LuFe4As2 (space group P42/mnm) / r2SCAN meta-GGA / total magnetic moment per atom: 1.5 Bohr magnetons per atom
W3Mo3Co4Be2C2 (space group F-43m, #216) / r2SCAN meta-GGA (remark: with spin-orbit coupling) / ΔE vs. competing phases: 42 meV/atom
LiCrTc2O6 (space group R3) / the RPA on the spins' coupling (on r2SCAN+U's orbitals) / RPA energy gain of ferromagnetic over antiparallel alignment: -125 meV per magnetic atom
CaLa2As2Te (space group P3m1) / G0W0 from r2SCAN (with r2SCAN's spin-orbit coupling added) / calculated lowest direct G₀W₀ quasiparticle gap including SOC: 1.31 eV / calculated energy difference between the lowest direct and fundamental quasiparticle gaps (G₀W₀ including spin–orbit coupling): 0.61 eV
bismuth sesquioxide (space group C2/c, #15) / r2SCAN meta-GGA / ion-clamped dielectric constant (r²SCAN): 5.78
tellurium(II) oxide (space group P21, #4) / r2SCAN+rVV10 / formation enthalpy: -0.8 eV atom⁻¹
La2Mo2N5 (space group P4/mmm, #123) / r2SCAN meta-GGA / volume: 14 A^3/atom
BaMnTaN3 (space group Cc, #9) / r2SCAN meta-GGA / formation enthalpy: -1.1 eV atom⁻¹
Nb2O3I4 (space group C2/c, #15), (40-1) face / r2SCAN+D4 / γ_surf: 0.1 J m-2
CoCu2GeAs3 (space group C2/m) / r2SCAN+rVV10 / formation enthalpy: -0.1 eV atom⁻¹
Ba2NiRuTe6 (space group P2, #3) / r2SCAN meta-GGA / formation enthalpy: -1.0 eV atom⁻¹
Mg7B (space group R-3m, #166) / r2SCAN meta-GGA / mass density: 1.88 g/cc / ΔE vs. competing phases: 8 meV/atom / cohesion energy: 2.30 eV atom⁻¹ / total DOS at the Fermi energy: 0.34 per eV per atom
ScTa3N6 (space group Ia-3) / r2SCAN+rVV10 / volume: 12 A^3/atom
Fe4Be3Si (space group I4/mcm, #140) / DFT (PBEsol) / mass density: 6.14 g/cc / ΔE vs. competing phases: 104 meV/atom / total DOS at the Fermi energy: 0.58 per eV per atom
triclinic bismuth orthotantalate / r2SCAN meta-GGA / formation enthalpy: -2.4 eV atom⁻¹
wurtzite CdTe (space group P63mc) / HSE06+D3 / calculated min. direct gap: 1.72 eV / calculated Eg (with SOC): 1.42 eV / mass density: 5.95 g/cc / ΔE vs. competing phases: 5 meV/atom [measured: density 5.9 g/cm³ (wurtzite, 300 K); CdTe (P63mc): band gap 1.47 eV (film, UV-Vis absorption)]
Ag2TeO2 (space group P21, #4) / r2SCAN+rVV10 / formation enthalpy: -0.5 eV atom⁻¹
NaZnBi (space group F-43m, #216) / vdW-DF-cx / total magnetic moment per atom: 0.0 Bohr magnetons per atom
GeNb2O7 (space group C2/c) / r2SCAN+rVV10 / volume: 11 A^3/atom
Cs3SiSe3 (space group C2/m, #12) / r2SCAN meta-GGA / bulk modulus K: 17 GPa
AlMo3O6 (space group P1, #1) / r2SCAN meta-GGA / formation enthalpy: -2.1 eV atom⁻¹
SrZnNiO3 (space group C2/m) / r2SCAN+U (remark: the magnetic order is undecided) / largest site-resolved magnetic moment: 1.67 μB / μ0M: 0.33 T / magnetic energy difference ΔE = E_other − EFM (lowest-energy other order): 0.0 meV per magnetic atom
Cu2PtO4 (space group C2/m, #12) / a test of r2SCAN+U's magnetic order (no splitting calculated) (remark: not an altermagnet, but too close in energy to one to be ranked) / average altermagnetic splitting ⟨ΔE⟩ from HSE06: 0.000 eV
RuCu3Si3 (space group P21/m, #11) / r2SCAN meta-GGA / formation enthalpy: -0.2 eV atom⁻¹
Ti2Ni3As4 (space group Pm, #6) / r2SCAN+rVV10 / volume: 15 A^3/atom
NbMoO2 (space group P21/c, #14) / r2SCAN meta-GGA / formation enthalpy: -2.0 eV atom⁻¹
NaFe4N4 (space group P1, #1), (01-1) face / r2SCAN meta-GGA / γ_surf: 1.1 J m-2
Zn4O2NF (space group I-4, #82) / HSE06 hybrid DFT / HSE06 bulk modulus: 119 GPa / HSE06 shear modulus G: 39 GPa / elastic modulus E at the HSE06 level: 104 GPa
BaLa2Se4 (space group I-42d, #122), (321) face / r2SCAN meta-GGA / γ_surf: 0.6 J m-2
VGaSi2 (space group C2, #5) / r2SCAN meta-GGA (remark: the magnetic order is undecided) / total magnetic moment per atom: 0.0 Bohr magnetons per atom
MgScGaO4 (space group Imma, #74) / r2SCAN+U / formation enthalpy: -3.0 eV atom⁻¹
Si5C2F12 (space group P-43m, #215) / rev-vdW-DF2 / formation enthalpy: -2.5 eV atom⁻¹